DFT results

With r2SCAN+rVV10, we obtain for calcium carbide (P4_2/mnm) a cell volume per atom of 17.1 Å3/atom. Measurements on CaC2 (P-1) find a volume of 16.32 Å³/atom (diffraction).